CaZn$_2$SiAs (I4mm, tetragonal) / PET-OMat-S (machine-learned potential) (remark: without LO-TO splitting) / highest zone-center phonon frequency 279 cm-1
Mg$_2$Pb$_4$Se$_5$Te (P3m1, trigonal) / HISS / computed band gap 1.5 eV
BaLaF5 (C2/c) / PET-MAD-S 1.6 (machine-learned potential) / lowest optical phonon at the zone centre (negative if imaginary) 27.29 cm⁻¹
Fr$_4$CuBr$_3$ (Cmmm, orthorhombic) / DFT-HSE06 / lowest optical phonon at the zone centre (negative if imaginary) 19.94 cm⁻¹
VFe$_2$Rh (I4/mmm, tetragonal) / DFT-r2SCAN (remark: doubtful) / volume 13 Å³/atom
Mg$_3$ZnNi$_2$In$_3$ (P-62m, hexagonal) / DFT-r2SCAN / density 6.367 g/cm³ / mean distance to the nearest neighbour 2.735 Å / mean distance from the Zn site to its 11 nearest neighbours 2.832 Å
Cu$_4$As (I4/m, tetragonal) / HSE12 / computed band gap 0.0 eV
ScInN2 (Pmm2) / DFT-PBEsol / formation energy -0.9 eV/atom
MgVPb (P4/nmm, tetragonal), at 4 GPa / DFT (LDA) / density of states within about 0.2 eV of the Fermi level 0.570 states/eV per atom
monoclinic HfO$_2$, +1.12% shear strain between [001] and [010] / GW (G₀W₀@r2SCAN) / computed smallest direct gap 5.912 eV; vs observed: unstrained HfO2 (monoclinic, P21/c): smallest direct gap 5.61 eV (powder, 300 K, diffuse reflectance)
CsMgAuSe$_2$ (Cmme, orthorhombic) / DFT-r2SCAN / lowest optical phonon at the zone centre (negative if imaginary) 32.76 cm⁻¹ / mean electronic relative permittivity 4.658 / long-wavelength refractive index (mean over directions) 2.158
ordered Mg$_{0.5}$Cd$_{0.5}$Cu (Fm-3m, cubic) / DFT (LDA) / density of states within about 0.2 eV of the Fermi level 0.259 states/eV per atom / mean Fermi velocity 12.74 10⁵ m/s
Ti$_2$Se (P6$_3$/mmc, hexagonal), -2.4% biaxial strain in the (0001) plane / DFT-r2SCAN (remark: without LO-TO splitting) / highest zone-center phonon frequency 339 cm-1
Ag$_2$In$_3$Sn (Fmm2, orthorhombic) / r2SCAN-L (remark: doubtful) / energy of mixing from AgIn2 and AgSn2 in the I4/mcm structure -13.62 meV/atom
TiV$_5$ (P-3m1, trigonal) / DFT-HSE06 / computed band gap 0.0 eV
MoS2 (R3m), on the lattice of MoSe2 / DFT-HSE06 / computed band gap 0.8 eV